Crystal, Space group, Theory, Remark, Result, measured
Tl2Ga2Te3Se, "Fmm2, #42", GGA-PBEsol, -, G_VRH 15.72 GPa; VRH Young's modulus 39.96 GPa; highest Γ-point phonon frequency of the simulation cell 239.4 cm⁻¹; energy relative to the composition-weighted average of TlGaTe2 and TlGaSe2 in their I4/mcm forms 8.016 meV per atom; polycrystalline Poisson's ratio ν (Hill average) 0.271; polycrystalline longitudinal sound velocity 2.611 km/s, -
ScInO3, "R3c, #161", SevenNet-l3i5 (machine-learned potential), -, G_VRH 64.54 GPa; VRH Young's modulus 170.7 GPa; single-crystal elastic constant C11 265.9 GPa; single-crystal elastic constant C12 137.2 GPa; single-crystal elastic constant C13 110.3 GPa; single-crystal elastic constant C33 211.1 GPa, -
Fe2PtNi9, "Cmmm, #65", SevenNet-0 (machine-learned potential), -, G_VRH 58.43 GPa; VRH Young's modulus 160.7 GPa; highest Γ-point phonon frequency of the simulation cell 272.5 cm⁻¹; polycrystalline Poisson's ratio ν (Hill average) 0.375; polycrystalline longitudinal sound velocity 5.361 km/s; transverse elastic wave velocity in the polycrystal 2.394 km/s, -
In6As5Sb, "Cm, #8", PET-OMAD-S (machine-learned potential), -, G_VRH 24.39 GPa; VRH Young's modulus 63.15 GPa; polycrystalline Poisson's ratio ν (Hill average) 0.295; Vickers hardness (empirical model) 3.683 GPa; polycrystalline longitudinal sound velocity 3.867 km/s; transverse elastic wave velocity in the polycrystal 2.086 km/s, -
Na2LiAlF6, "Fm-3m, #225", SevenNet-0 (machine-learned potential), -, G_VRH 30.70 GPa; VRH Young's modulus 77.48 GPa; single-crystal elastic constant C11 88.76 GPa; single-crystal elastic constant C12 36.90 GPa; single-crystal elastic constant C44 34.37 GPa; polycrystalline Poisson's ratio ν (Hill average) 0.262, -
Sn3GeF8, "C2, #5", SevenNet-0 (machine-learned potential), -, G_VRH 5.39 GPa; VRH Young's modulus 12.88 GPa; highest Γ-point phonon frequency of the simulation cell 473.5 cm⁻¹; energy relative to the composition-weighted average of SnF2 and GeF2 in their P41212 forms -4.393 meV per atom; polycrystalline Poisson's ratio ν (Hill average) 0.195; polycrystalline longitudinal sound velocity 1.835 km/s, -
rock-salt LiCl, Fm-3m, GGA-PBE, -, G_VRH 21.12 GPa; VRH Young's modulus 52.44 GPa; single-crystal elastic constant C11 55.63 GPa; single-crystal elastic constant C12 22.91 GPa; single-crystal elastic constant C44 25.05 GPa; polycrystalline Poisson's ratio ν (Hill average) 0.242, "shear modulus = 19.3 GPa, Young's modulus = 47.97 GPa (NaCl structure, polycrystal, 298 K, Voigt-Reuss-Hill average of single-crystal constants, from single-crystal elastic constants), C11 = 49.4 GPa (single crystal, 300 K), C12 = 22.8 GPa (rock-salt, single crystal, 298 K), C44 = 24.95 GPa (single crystal, 300 K), Poisson's ratio = 0.248 (rock salt, 295 K, Hill average of single-crystal constants, ultrasonic pulse)"
Mo2Au, "P-3m1, #164", EAM (force field), -, G_VRH 78.72 GPa; VRH Young's modulus 209.6 GPa; highest Γ-point phonon frequency of the simulation cell 225.1 cm⁻¹; polycrystalline Poisson's ratio ν (Hill average) 0.332; polycrystalline longitudinal sound velocity 4.891 km/s; transverse elastic wave velocity in the polycrystal 2.455 km/s, -
SnPb2Si3Ge6, "P31m, #157", MACE-MPA-0+D3(BJ) (machine-learned potential), -, G_VRH 26.34 GPa; VRH Young's modulus 68.78 GPa; single-crystal elastic constant C11 87.46 GPa; single-crystal elastic constant C12 41.28 GPa; single-crystal elastic constant C13 37.93 GPa; single-crystal elastic constant C33 126.6 GPa, -
Cu4ZnHgSi2Se8, "C2, #5", PET-OMAD-S (machine-learned potential), -, G_VRH 26.52 GPa; VRH Young's modulus 70.41 GPa; highest Γ-point phonon frequency of the simulation cell 394.3 cm⁻¹; energy relative to the composition-weighted average of Cu2HgSiSe4 and Cu2ZnSiSe4 in their I-4 forms 3.640 meV per atom, -
Ca6SnPbO2, "Fm-3m, #225", LDA, doubtful, G_VRH 53.24 GPa; VRH Young's modulus 125.8 GPa; polycrystalline Poisson's ratio ν (Hill average) 0.181; polycrystalline longitudinal sound velocity 5.390 km/s; transverse elastic wave velocity in the polycrystal 3.363 km/s; Θ_D (elastic) 399.2 K, -
Ga4Al2As3P3, P1, MACE-MPA-0 (machine-learned potential), -, G_VRH 38.73 GPa; VRH Young's modulus 100.2 GPa; highest Γ-point phonon frequency of the simulation cell 389.0 cm⁻¹; energy relative to the composition-weighted average of Ga2AlP3 and Ga2AlAs3 in their Cc forms -1.818 meV per atom; polycrystalline Poisson's ratio ν (Hill average) 0.293; Vickers hardness (empirical model) 5.849 GPa, -
H4MgCdO4, "C2/m, #12", SevenNet-l3i5+D3(BJ) (machine-learned potential), -, G_VRH 32.71 GPa; VRH Young's modulus 82.94 GPa; highest Γ-point phonon frequency of the simulation cell 3742 cm⁻¹; energy relative to the composition-weighted average of H2CdO2 and H2MgO2 in their P-3m1 forms 12.62 meV per atom; polycrystalline Poisson's ratio ν (Hill average) 0.268, -
ScInGa2O6, "R3, #146", GGA-PBEsol, -, G_VRH 78.51 GPa; VRH Young's modulus 207.6 GPa; single-crystal elastic constant C11 328.0 GPa; single-crystal elastic constant C12 164.2 GPa; single-crystal elastic constant C13 124.5 GPa; single-crystal elastic constant C33 283.7 GPa, -
Sn2SiGeO8, "P1, #1", SevenNet-l3i5 (machine-learned potential), -, G_VRH 12.94 GPa; VRH Young's modulus 31.68 GPa; highest Γ-point phonon frequency of the simulation cell 999.0 cm⁻¹; energy relative to the composition-weighted average of SnSiO4 and SnGeO4 in their C2 forms 5.433 meV per atom; polycrystalline Poisson's ratio ν (Hill average) 0.224; polycrystalline longitudinal sound velocity 3.276 km/s, -
Ti3Pt3Ge2Si, "I-4m2, #119", PET-OMat-S+D3(BJ) (machine-learned potential), -, G_VRH 62.41 GPa; VRH Young's modulus 166.3 GPa; single-crystal elastic constant C11 261.1 GPa; single-crystal elastic constant C12 96.06 GPa; single-crystal elastic constant C13 138.5 GPa; single-crystal elastic constant C33 219.9 GPa, -